Simulation summary

tetragonal SrMgAg5 in I-4m2, uniaxial [001] strain of +1.5%, laterally clamped / HSE06 / D(E) averaged from about 0.2 eV below to about 0.2 eV above EF 0.372 states/eV per atom / strain energy 1.413 meV atom⁻¹ / tension-positive uniaxial stress 1.345 GPa
InAl4P5 in R3m, +1% biaxial strain in the (0001) plane / BLYP+D3(BJ) / strain energy 2.384 meV atom⁻¹ / mean in-plane stress σ∥ (positive = tensile) 1.732 GPa
Ca2BN2H in R-3m / HLE17 (remark: doubtful) / harmonic mean of the directional hole effective masses 7.680 m0
tetragonal ordered Mg0.5Cd0.5S in I-42d / PBEsol / maximum phonon frequency at Γ (simulation cell) 349.3 cm-1
Zr2N2Te in P63/mmc / MS-PBEl / D(E) averaged from about 0.2 eV below to about 0.2 eV above EF 0.102 states/eV per atom
monoclinic ordered Zr0.5Hf0.5SeTe in P2/m / rVV10 / D(E) averaged from about 0.2 eV below to about 0.2 eV above EF 0.162 states/eV per atom / Hill shear modulus 19.26 GPa / polycrystalline Young's modulus (Hill) 47.75 GPa / Poisson's ratio from the Hill-averaged bulk and shear moduli 0.240
Ti3Co2IrAl6 in Cmmm / r²SCAN / volume per atom 14.1 Å^3/atom
orthorhombic ScZnGaAl in Pmmm / SCAN / D(E) averaged from about 0.2 eV below to about 0.2 eV above EF 0.285 states/eV per atom / mean Fermi speed 8.115 10⁵ m/s
D019 WCo3 in P63/mmc / EAM (force field) / volume per atom 12.1 Å^3/atom; vs experimental value: volume 11.69 Å³/atom (diffraction)
Ta3Cr5 in P4/mmm / HSE06 / ΔEf 0.60 eV/atom
monoclinic ordered Zr0.5Ti0.5Te2 in P2/m, sheared by +1.8% between the [010] and [100] axes / HSE06+D3(BJ) (remark: without LO-TO splitting) / top zone-centre optical mode 285 cm-1
MoPd4 in I4/m, +3% biaxial strain in the (001) plane / PBEsol / lowest Γ-point phonon frequency excluding acoustic modes (imaginary reported as negative) 139.0 cm-1
tetragonal ordered CdS0.6Se0.4 in I-4m2 / PBEsol / lowest Γ-point phonon frequency excluding acoustic modes (imaginary reported as negative) 35.47 cm-1
monoclinic CdGa2Se2Te2 in C2 / HSE06 / theoretical band gap 1.93 eV
rhombohedral CrWCl6 in R-3 / MVS (remark: not the ground state) / D(E) averaged from about 0.4 eV below to about 0.4 eV above EF 0.498 states/eV per atom / spin polarization ratio near the Fermi energy -10.80 % / largest atomic spin magnetic moment 3.031 μB
Mg2PtCu in P4/mmm / PBEsol (remark: doubtful) / D(E) averaged from about 0.2 eV below to about 0.2 eV above EF 0.304 states/eV per atom / mean Fermi speed 8.965 10⁵ m/s